Q: What does PBEsol give for hexagonal SnFe3 (+2.4% isotropic strain within the (0001) plane) (remark: without LO-TO splitting)?
A: The maximum zone-center phonon frequency (no LO-TO splitting) is 260 cm⁻¹.

Q: What does PBEsol give for In6GaAs3Sb4 (Cm) (at 1 GPa) (remark: without LO-TO splitting)?
A: The maximum zone-center phonon frequency (no LO-TO splitting) is 235 cm⁻¹.

Q: What does PBEsol give for Ni2Ag2Zn (I4/mmm) (remark: without LO-TO splitting)?
A: The maximum zone-center phonon frequency (no LO-TO splitting) is 252 cm⁻¹.

Q: What does PBEsol give for Al2GaIn3As6 (P3m1) (remark: without LO-TO splitting)?
A: The maximum zone-center phonon frequency (no LO-TO splitting) is 358 cm⁻¹.

Q: What does MACE-MPA-0 (machine-learned potential) give for MnPt3 (Pm-3m) (on the lattice of MnFe3) (remark: without LO-TO splitting)?
A: The maximum zone-center phonon frequency (no LO-TO splitting) is 362 cm⁻¹.

Task: estimate the HSE06 result for GaZn2Ti3 (P4/mmm) (biaxially strained by +1.5% in the (001) plane, cell otherwise fixed) (remark: without LO-TO splitting).
Answer: maximum zone-center phonon frequency (no LO-TO splitting) 240 cm⁻¹

Task: estimate the HSE06 result for L12 ZrRh3 (Pm-3m) (remark: without LO-TO splitting).
Answer: maximum zone-center phonon frequency (no LO-TO splitting) 219 cm⁻¹

Q: What does PBEsol give for Ni2Ti (Fd-3m) (uniaxial [001] strain of +1.6%, laterally clamped) (remark: without LO-TO splitting)?
A: The maximum zone-center phonon frequency (no LO-TO splitting) is 408 cm⁻¹.

Task: estimate the r2SCAN result for NaSe2F2 (C2/m) (remark: without LO-TO splitting).
Answer: maximum zone-center phonon frequency (no LO-TO splitting) 413 cm⁻¹

When BiSBr (Pnma) is measured, the highest zone-centre phonon is 287 cm⁻¹ (at room temperature, by Raman spectroscopy, on crystals).
Q: What does HSE06+D3 give for bismuth sulfobromide (BiSBr) (P3m1) (remark: without LO-TO splitting)?
A: The maximum zone-center phonon frequency (no LO-TO splitting) is 261 cm⁻¹.

Task: estimate the r2SCAN result for MgHg2SeTe2 (P3m1) (remark: without LO-TO splitting).
Answer: maximum zone-center phonon frequency (no LO-TO splitting) 256 cm⁻¹

Q: What does r2SCAN give for PbGe2Te3 (Cm) (-2% isotropic strain within the (001) plane) (remark: without LO-TO splitting)?
A: The maximum zone-center phonon frequency (no LO-TO splitting) is 151 cm⁻¹.

Q: What does PBEsol give for Zn2CdCu3Te6 (P3m1) (remark: without LO-TO splitting)?
A: The maximum zone-center phonon frequency (no LO-TO splitting) is 195 cm⁻¹.

Q: What does PBEsol give for ZnGa2SnAs4 (I-42m) (remark: without LO-TO splitting)?
A: The maximum zone-center phonon frequency (no LO-TO splitting) is 253 cm⁻¹.

Task: estimate the PBEsol result for Ga3Rh2RuSc3 (P-62m) (remark: without LO-TO splitting).
Answer: maximum zone-center phonon frequency (no LO-TO splitting) 260 cm⁻¹

Q: What does PBEsol give for Au5Y (P4/mmm) (remark: without LO-TO splitting)?
A: The maximum zone-center phonon frequency (no LO-TO splitting) is 188 cm⁻¹.

Task: estimate the SevenNet-0 (machine-learned potential) result for NaRbBi2Te4 (C2) (remark: without LO-TO splitting).
Answer: maximum zone-center phonon frequency (no LO-TO splitting) 118 cm⁻¹

Task: estimate the HSE06 result for Al2PSb (R3m) (+2.25% uniaxial strain along [0001], other dimensions held) (remark: without LO-TO splitting).
Answer: maximum zone-center phonon frequency (no LO-TO splitting) 424 cm⁻¹

Task: estimate the PBEsol result for ZnRhSr (Imma) (remark: without LO-TO splitting).
Answer: maximum zone-center phonon frequency (no LO-TO splitting) 193 cm⁻¹

Q: What does r2SCAN+D3(BJ) give for In2Y2Se5S (Cm) (remark: without LO-TO splitting)?
A: The maximum zone-center phonon frequency (no LO-TO splitting) is 284 cm⁻¹.

Q: What does PBEsol give for TaNi2Cu (I4/mmm) (remark: without LO-TO splitting)?
A: The maximum zone-center phonon frequency (no LO-TO splitting) is 238 cm⁻¹.

Measurements on MoO3 (orthorhombic alpha, Pnma) find a highest zone-centre phonon of 994 cm⁻¹ (powder, micro-Raman).
Q: What does HSE06 give for molybdenum trioxide (MoO3) (Cc) (remark: doubtful; without LO-TO splitting)?
A: The maximum zone-center phonon frequency (no LO-TO splitting) is 1076 cm⁻¹.

Q: What does r2SCAN give for CdSiN2 (I-42d) (-2.4% isotropic strain within the (001) plane) (remark: without LO-TO splitting)?
A: The maximum zone-center phonon frequency (no LO-TO splitting) is 934 cm⁻¹.

Task: estimate the r2SCAN+D3(BJ) result for 3R-niobium diselenide (remark: without LO-TO splitting).
Answer: maximum zone-center phonon frequency (no LO-TO splitting) 285 cm⁻¹